First-principles data

revPBE+D3(BJ) run on InGa2AlS6 in R3 finished: directionally averaged hole effective mass (harmonic mean) = 0.637 m_e
MACE-MPA-0 (machine-learned potential) run on Ta4WC5 in R-3m, -0.75% biaxial strain in the (0001) plane finished: strain energy per atom = 2.318 meV/atom, direction-averaged in-plane stress σ_ip (positive for tension) = -4.547 GPa
PBE+D3(BJ) run on CdGeI4 in Pm, -0.75% uniaxial strain along [010] finished: theoretical E_g (direct) = 2.200 eV
GFN1-xTB (tight binding) run on ordered Si0.5Ge0.5 in C2/c, #15 finished: mean atomic volume = 23.1 Å³ per atom
PET-OMAD-S (machine-learned potential) run on cubic CdCsCl3 in Pm-3m, #221 finished: longitudinal wave velocity of the polycrystalline aggregate = 3.645 km s⁻¹, polycrystalline transverse sound velocity = 1.984 km s⁻¹, Debye temperature derived from elastic moduli = 216.5 K
r2SCAN meta-GGA run on B2 AlCo in Pm-3m (remark: doubtful) finished: Fermi velocity averaged over the Fermi surface = 2.981 10⁵ m/s
r2SCAN meta-GGA run on ordered Ga0.5Al0.5N in P3m1, #156, +1% (0001) biaxial strain finished: conduction-band effective mass = 0.24 m_e
DFT-LDA run on Pb2CGe in R3m, #160 (remark: doubtful) finished: Fermi velocity averaged over the Fermi surface = 8.085 10⁵ m/s
PBE+D3(BJ) run on HAlO2 in Pmmn, #59 finished: mean atomic volume = 8.0 Å³ per atom; vs measured: HAlO2 (Pnma): volume 7.38 Å³/atom (diffraction)
Tersoff (force field) run on 21R-SiC in R3m, #160, +1.6% equibiaxial strain in (0001), other strain components zero finished: strain energy per atom = 9.713 meV/atom, direction-averaged in-plane stress σ_ip (positive for tension) = 9.066 GPa
PET-OMat-S (machine-learned potential) run on ordered NiSi0.75Ge0.25 in Pm, #6 (remark: without LO-TO splitting) finished: highest phonon wavenumber at q = 0 (without LO–TO splitting) = 391 1/cm
MACE-MPA-0 (machine-learned potential) run on Al4MoTi in Amm2, #38 finished: formation energy per atom = -0.31 eV atom⁻¹